Ge₃Pt₃RuSi (space group Pm) by PET-OMat-S (machine-learned potential) → formation energy -0.48 eV/atom
AlGa₃N₄ (space group P3m1), +3% equibiaxial strain in (0001) by GFN1-xTB (tight binding) → energy relative to the unstrained cell 14.26 meV/atom, mean in-plane stress, positive in tension 5.621 GPa
GeRu₂Si (space group P2₁/m) by DFT-PBE → density 8.756 g/cm³, mean distance to the nearest neighbour 2.467 Å, lattice constant a 5.861 Å, lattice constant b 3.025 Å, lattice constant c 6.480 Å, β of the conventional cell 90.56 °
Ga2TeS (space group Fmmm) by DFT-HSE06 → theoretical smallest direct gap 0.304 eV
Co₇Cu (space group C2/m), -1% [001] uniaxial strain by vdW-DF-C09 → density of states within about 0.2 eV of the Fermi level 1.119 states/eV per atom, spin polarisation near the Fermi level -71.24 %, largest spin moment on one atom 1.593 μB
Mo₃W (space group P2/m) by DFT-PBEsol → density of states within about 0.2 eV of the Fermi level 0.566 states/eV per atom, mean Fermi velocity 7.197 10⁵ m/s
SZn (space group P6₃mc), P63mc (form 1) before relaxation by DFT-PBE → volume 20.2 Å³/atom [experimental value: SZn (8-layer polytype, P63mc): volume 19.71 Å³/atom (diffraction)]
B2 AlNi (space group Pm-3m) by DFT (LDA) → volume 11.4 Å³/atom [experimental value: volume 11.96 Å³/atom (diffraction)]
BaMnPbBi (space group Imm2) by DFT-PBEsol → magnetic moment 0.01 μB/atom
CHf₂Si (space group R-3m), at 2 gigapascals by LAK → theoretical band gap 0.00 eV
Hf5Co4Ni (space group P4/mmm) by DFT (LDA) → magnetic moment 0.00 μB/atom
As₂GaIn (space group Pmn2₁) by DFT-HSE06 → theoretical band gap 0.73 eV [experimental value: Ga0.5In0.5As (alloy, F-43m): band gap 0.72 eV (polycrystal, 300 K, direct, n = 5e16 to 2.5e18 cm-3, photoconductivity)]
WO3 (space group Pm-3m), -0.5% uniaxial strain along [110] by DFT-PBEsol (remark: without LO-TO splitting) → highest zone-center phonon 572 cm-1
NbS₂, atomically thin sheet by DFT-HSE06 (remark: doubtful: this k-mesh is coarse for a metal) → work function 5.36 eV
CdCu₃O₄ (space group Pm), at 5 gigapascals by PET-OMat-S (machine-learned potential) → volume 11.9 Å³/atom
monoclinic HfO₂, -0.75% equibiaxial strain in (001) by DFT-PBE → electron effective mass 1.24 m_e
Nb8C3N5 (space group Amm2) by r²SCAN+rVV10 → density of states within about 0.4 eV of the Fermi level 0.402 states/eV per atom
GeMgN₂ (space group P3m1), (0001) in-plane biaxial strain of +2%, no out-of-plane cell relaxation by DFT-PBEsol → energy relative to the unstrained cell 9.575 meV/atom, mean in-plane stress, positive in tension 6.275 GPa
CrGe₂Mn (space group Fm-3m) by MACE-MPA-0 (machine-learned potential) → shear modulus (Hill average) 4.45 GPa, Young's modulus (Hill average) 13.00 GPa, elastic constant C11 64.95 GPa, elastic constant C12 49.19 GPa, elastic constant C44 2.98 GPa, Poisson's ratio (Hill average) 0.460
AlAs₆GaIn₄ (space group C222) by DFT-PBE → lattice constant a 6.021 Å, lattice constant b 18.15 Å, lattice constant c 6.022 Å, density 5.074 g/cm³, mean distance to the nearest neighbour 2.587 Å
layered hexagonal AlN (space group P6₃/mmc), (10-10) in-plane biaxial strain of +1.5%, no out-of-plane cell relaxation by rev-vdW-DF2 → energy relative to the unstrained cell 5.890 meV/atom, mean in-plane stress, positive in tension 6.155 GPa
CoCu (space group I4₁/amd) by MACE-MPA-0 (machine-learned potential) → shear modulus (Hill average) 71.67 GPa, Young's modulus (Hill average) 187.1 GPa, elastic constant C11 209.9 GPa, elastic constant C12 126.8 GPa, elastic constant C13 138.3 GPa, elastic constant C33 214.3 GPa
BIr₃Li₃Zr₂ (space group R3m), -0.75% [0001] uniaxial strain by PET-OMAD-S (machine-learned potential) → energy relative to the unstrained cell 0.457 meV/atom, uniaxial stress, positive in tension -1.420 GPa
S₃SeZn₄ (space group P3m1) by DFT-PBE → volume 21.0 Å³/atom